Formula, Symmetry, Case, Functional, Remark, Result, measured
Fe2Sb2SeS, P-1, -, MS-PBEl, doubtful: it includes the strain energy of another functional's geometry, excess enthalpy over a mechanical mixture of P21/c FeSbSe and P21/c FeSbS 8.943 meV atom⁻¹, -
Ti2RuAu, P4/mmm, "(110) surface, 4.3 Å film", HSE06, -, workfunction 4.2 eV, -
CoNi3, Imm2, -, PET-OMat-S (machine-learned potential), -, Hill-averaged shear modulus GH 85.52 GPa; aggregate Young's modulus Y (VRH) 223.7 GPa; Poisson's ratio (Voigt–Reuss–Hill average) 0.308; aggregate compressional wave velocity VP 5.839 km s⁻¹; isotropic aggregate VS 3.078 km s⁻¹; ΘD (elastic) 463.4 K, -
Cu2CdSnSe2Te2, Fmm2, "substitutional silver impurity at the copper site (Ag_Cu), 1 in every 8 substituted", r2SCAN+rVV10, -, ΔE_sub 0.2 eV, -
CoSe2, P-3m1, -, LDA, -, cell volume per atom 17 Å³ per atom, CoSe2 (Pa-3): volume 16.76 Å³/atom (diffraction)
GaPSe4, P-42c, "substitutional chlorine impurity at the selenium site (Cl_Se), 1 in every 32 substituted", LDA, -, net spin magnetic moment per cell 1 μB; largest on-site spin moment 0.286 μB, -
NbSn2PtS8, P2/m, -, HSE06+D3(BJ), -, DOS near EF (about ±0.4 eV) 0.216 states/eV per atom, -
AgCu7, Cmmm, "neutral Ag-on-Cu antisite (site 3 of 3), 32-atom cell, Cu-rich", PET-OMat-S (machine-learned potential), -, formation energy E_f 0.0 eV, -
chalcopyrite zinc germanium arsenide, I-42d, "substitutional tellurium impurity at the arsenic site (Te_As), 1 in every 16 substituted", r2SCAN, -, lattice constant a 5.725 Å; lattice constant c 11.30 Å; mean dopant–neighbour distance over the 4 closest atoms 2.678 Å; ΔV/V (per-atom volumes) 2.755 %, -
Bi2Te2Se (010), P21/m, 8.7 Å slab, HSE06, "doubtful: the cells may differ in a second way, such as a distortion that only some of them made, so their differences needn't come from the stated change", ionisation energy 5.8 eV, -
stishovite (SiO2), P42/mnm, "(001) surface, 9.4 Å film", MACE-MPA-0 (machine-learned potential), -, surface formation energy 2.6 J/m^2, SiO2 (phase not stated): mean surface energy 0.287 J/m² (surface free energy in vacuo)
Zr3S2Se4, -, "neutral sulfur-on-selenium antisite (S_Se) (site 2 of 2) in a sheet, 27-atom supercell", PBEsol, -, ionisation energy 5.7 eV, -
Mn2AlO6 (10-10), P-31m, 16.3 Å slab, r2SCAN+rVV10, -, surface formation energy 2.3 J/m^2, -
SrTiSi2O7, Cmcm, -, r2SCAN, -, calculated largest Eg near the Fermi energy 4.255 eV; calculated energy gap between occupied and unoccupied states 4.255 eV, -
Pd3Te2 (010), Ibam, 5.5 Å slab, HSE06, -, workfunction 4.7 eV, -
ZrSnPt2S8, P3m1, "neutral interstitial lithium (Li_i), 36-atom supercell, elemental reference states", SevenNet-l3i5 (machine-learned potential), doubtful: it includes the strain energy of another functional's geometry, formation energy E_f -1.9 eV, -